Calculated properties

Calculations on Ta₂VO₇ (Pnna, orthorhombic) with r2SCAN+U+rVV10 (remark: the magnetic order is undecided) yield a net magnetic moment of 0.1 μB/atom.
With r2SCAN+rVV10, we obtain for SrCaScO₃Cl (P4/nmm, tetragonal) a volume of 16 Å³/atom.
Calculations on Sr₂WO₄S (P1̄, triclinic) with r2SCAN meta-GGA yield a density of 5.13 g/cm³, an energy above competing phases of 70 meV/atom and a cohesive energy of 5.95 eV/atom.
With r2SCAN+U+rVV10, we obtain for Nb₂VO₇ (P4/mmm, tetragonal) a formation energy of -2.6 eV/atom.
With r2SCAN meta-GGA, we obtain for LaAg₃Sc₂O₆ (P6₃/mcm, hexagonal) a density of 5.79 g/cm³, an energy above competing phases of 53 meV/atom and a cohesive energy of 5.54 eV/atom.
Calculations on SrCaFeNbO6 (C2/c) with r2SCAN meta-GGA yield a density of 5.10 g/cm³, an energy above competing phases of 23 meV/atom and a cohesive energy of 6.05 eV/atom.
Calculations on Fe₃Pd₄Al₈ (I4/mmm, tetragonal) with r2SCAN meta-GGA yield a density of 6.38 g/cm³, a cohesive energy of 4.53 eV/atom and a states at Fermi level of 0.305 per eV per atom.
Calculations on In₂SnO₂ (P3̄, trigonal) with r2SCAN+rVV10 yield a volume of 18 Å³/atom.
Calculations on Sr₂CrOsO₆ (I4/m, tetragonal) with r2SCAN+U yield a largest atomic moment of 2.28 μB, a magnetisation of 0.00 T and a lead of parallel spins over the best other order of -232.2 meV per magnetic atom. In the lab, Sr2CrOsO6 (R-3) shows an ordered moment of 2.03 μB (for Cr, give or take 0.3, at 2 K, by neutron diffraction, on a powder). In the lab, Sr2CrOsO6 (R-3) shows a saturation moment per atom of 0.022 μB (polycrystal, 4.5 K, vibrating-sample magnetometry up to 35 T).
Calculations on ZnGa₂TiO₆ (I2₁2₁2₁, orthorhombic) with r2SCAN meta-GGA yield a volume of 11 Å³/atom.
Calculations on CoAsO₄ (I4₁md, tetragonal) with r2SCANh yield a volume of 9 Å³/atom.
Calculations on LaMnN₂ (Pmmn, orthorhombic) with r2SCAN meta-GGA yield an energy to give off N2 of 3.02 eV per molecule and a mass that the first step gives off as N2 of 2.4 %.
Calculations on BaCaSi (P6̄2m, hexagonal) with r2SCAN meta-GGA yield a volume of 33 Å³/atom.
Calculations on WReCo₂ (Amm2, orthorhombic) with r2SCAN meta-GGA yield a bulk modulus of 250 GPa.
Calculations on AlMo₄N₅ (I4/mmm, tetragonal) with r2SCAN meta-GGA yield a volume of 10 Å³/atom.
With r2SCAN+rVV10, we obtain for Ag5PO4 (P31m) a net magnetic moment of 0.0 μB/atom.
With HSE06 hybrid DFT, we obtain for YCuSe₂ (P3m1, trigonal) a calculated least direct gap of 2.53 eV and a calculated band gap with spin-orbit coupling of 1.85 eV.
With DFT (PBEsol), we obtain for Ti₄MnAl₃ (P4/mmm, tetragonal) a net magnetic moment of 0.0 μB/atom.
With r2SCAN meta-GGA, we obtain for HfFe₂ (I4/mmm, tetragonal) a density of 10.53 g/cm³, a cohesive energy of 5.24 eV/atom and a states at Fermi level of 0.763 per eV per atom.
Calculations on Mg₂FeH₆ (Fm3̄m, cubic) with r2SCAN meta-GGA yield an energy to give off H2 of 0.96 eV per molecule and a mass that the first step gives off as H2 of 5.47 %.
Calculations on the (100) surface of BiOF (Pbcm) with r2SCAN meta-GGA yield a surface energy of 0.2 J/m2.
Calculations on SrTi₃O₄ (P2₁/m, monoclinic) with r2SCAN+U yield a net magnetic moment of 0.0 μB/atom.
With r2SCAN+DMFT at 600 K with a fixed double counting, paramagnetic, we obtain for TiFeAl (P3̄m1, trigonal) a paramagnet's gap by DMFT of 0.0 eV, a largest instantaneous local moment along one axis by DMFT of 1.68 μB and a paramagnet's largest lasting local moment along one axis by DMFT of 0.10 μB.
Calculations on InNbO₃ (Pca2₁, orthorhombic) with r2SCAN+rVV10 yield a density of 5.95 g/cm³, an energy above competing phases of 28 meV/atom and a cohesive energy of 5.96 eV/atom.
With r2SCAN meta-GGA, we obtain for Fe₄Co₃Ni (P4/mmm, tetragonal) a largest atomic moment of 3.10 μB, a magnetisation of 2.34 T, a size of the spin polarisation at Fermi level of 65 % and a lead of parallel spins over the best other order of 263 meV per magnetic atom.
With HSE06 hybrid DFT, we obtain for BeMnAl₂O₆ (P2₁/c, monoclinic) a calculated least direct gap of 3.81 eV, a density of 4.21 g/cm³ and an energy above competing phases of 3 meV/atom.
Calculations on ZrTiFe₄ (F4̄3m, cubic) (double counting: fixed, bands: pbesol, kelvin: 300) with PBEsol+DMFT at 300 K with a fixed double counting, paramagnetic yield a paramagnet's gap by DMFT of 0.0 eV, a mass enhancement by DMFT of 2.32, an electronic heat capacity coefficient γ by DMFT, per formula unit of 72.8 mJ/(mol K²), a paramagnet's largest lasting local moment along one axis by DMFT of 0.68 μB and a largest instantaneous local moment along one axis by DMFT of 2.01 μB.
Calculations on V₂CrH₆ (Immm, orthorhombic) with DFT (PBEsol) yield a net magnetic moment of 0.0 μB/atom.
With r2SCAN meta-GGA, we obtain for CuAlTeSe (Cc, monoclinic) a shear modulus of 29 GPa and a Young's modulus of 76 GPa.
Calculations on Hg₃As₄O₁₂Cl₂ (R3̄, rhombohedral) with r2SCAN+rVV10 yield a net magnetic moment of 0.0 μB/atom.
With r2SCAN+U, we obtain for La₄Ti₂ReO₁₂ (R3̄, rhombohedral) a volume of 13 Å³/atom.
With r2SCAN meta-GGA, we obtain for Nb₃O₇ (I4/mmm, tetragonal) a shear modulus of 62 GPa and a Young's modulus of 169 GPa.